* cesium silver bismuth chloride double perovskite [Fm-3m, No. 225]: hybrid DFT (HSE06) me* 0.37 m₀
* Cs2SiS3 [C2/m, No. 12]: hybrid DFT (HSE06) me* 1.38 m₀
* CoPdSi [P4/nmm]: SevenNet-0 (machine-learned potential) (remark: without LO-TO splitting) top zone-centre optical mode 376 cm⁻¹
* orthorhombic germanium monosulfide [Pnma, No. 62]: optB88-vdW harmonic mean of the directional hole effective masses 1.103 m₀; vs lab value: hole mass = 2.44 m_e (orthorhombic layered, along c, 77 K, ARPES)
* Ti3N2O [C2/m], on the lattice of Ti3C2O: r2SCAN+D3(BJ)-ATM density of states within about 0.4 eV of the Fermi energy 0.451 states/eV per atom
* CsTlCu2I4 [I222, No. 23]: PET-MAD-S 1.6+D3(BJ) (machine-learned potential) V/N 39.0 Å³/atom
* C6H18BGaO [P2_1/c, No. 14]: rVV10 (remark: doubtful) harmonic mean of the directional hole effective masses 3.990 m₀
* NaMgSb [P4/nmm, No. 129], -1% uniaxial strain along [110]: HSE06@PBE calculated direct gap Eg,dir 1.746 eV
* HMnOI [Pmc2_1, No. 26], -2% biaxial strain in the (010) plane: PBEsol+DMFT largest long-lived d-shell local moment in the paramagnetic state 4.879 μ_B, largest instantaneous d-shell magnetic moment 4.891 μ_B
* Co4Ga [I4/m, No. 87], -1.2% biaxial strain in the (001) plane: DFT (PBEsol) V/N 10.7 Å³/atom
* PtZn [Pmmn, No. 59]: PBEsol+SOC density of states within about 0.2 eV of the Fermi energy 0.344 states/eV per atom
* polar orthorhombic hafnium oxide [Pca2_1, No. 29], -2.25% uniaxial strain along [001], other dimensions held: mBJ calculated bandgap energy 6.15 eV; vs lab value: unstrained HfO2 (monoclinic, P21/c): band gap = 5.7 eV
* Hf5Rh [C2/m, No. 12]: MACE-MPA-0 (machine-learned potential) bulk modulus 137 GPa
* TaWN2 [P-6m2, No. 187]: PET-OMat-S (machine-learned potential) (remark: without LO-TO splitting) top zone-centre optical mode 509 cm⁻¹
* TlOBr [Pmmn]: HSE06+D3(BJ) calculated bandgap energy 1.71 eV
* K2TiBr6 [I4/m]: DFT (PBEsol) bulk modulus 13 GPa
* Pr2CoCrO6 [R-3, No. 148]: PBEsol+U+SOC calculated bandgap energy 0.31 eV
* Mg3CrN4 [C2/m, No. 12]: HLE16 me* 1.27 m₀
* Co2NiAl [Fm-3m, No. 225], +1.6% uniaxial strain along [111]: DFT (PBEsol) calculated bandgap energy 0.00 eV
* TaAl2 [Fddd, No. 70]: hybrid DFT (HSE06) V/N 16.6 Å³/atom
* USi3 [Pm-3m], +0.5% biaxial strain in the (001) plane: OFR2 calculated bandgap energy 0.00 eV; vs lab value: unstrained USi3 (Pm-3m): band gap = 0 eV (a metal, no gap)
* C4H6Cl10Ge4 [P-1, No. 2]: HSE06+D3 theoretical density 2.340 g/cc, ⟨dNN⟩ 1.669 angstrom, a 6.392 angstrom, b 8.563 angstrom, c lattice constant 9.331 angstrom, average distance from the Ge site to its 4 nearest neighbors 2.064 angstrom
* Na2SrSe2 [P-3m1, No. 164], -2% biaxial strain in the (11-20) plane: DFT (PBEsol) harmonic mean of the directional hole effective masses 0.684 m₀, total energy per atom referenced to zero strain 4.950 meV/atom, direction-averaged in-plane stress σip (positive for tension) -1.320 GPa
* LiBGeS4 [I-4, No. 82]: PET-MAD-S 1.6 (machine-learned potential) elastic modulus C44 37.84 GPa, VRH Poisson's ratio 0.252, polycrystalline P-wave velocity 5.436 km/s, shear sound speed (polycrystalline) 3.131 km/s, Debye temperature derived from elastic moduli 386.8 K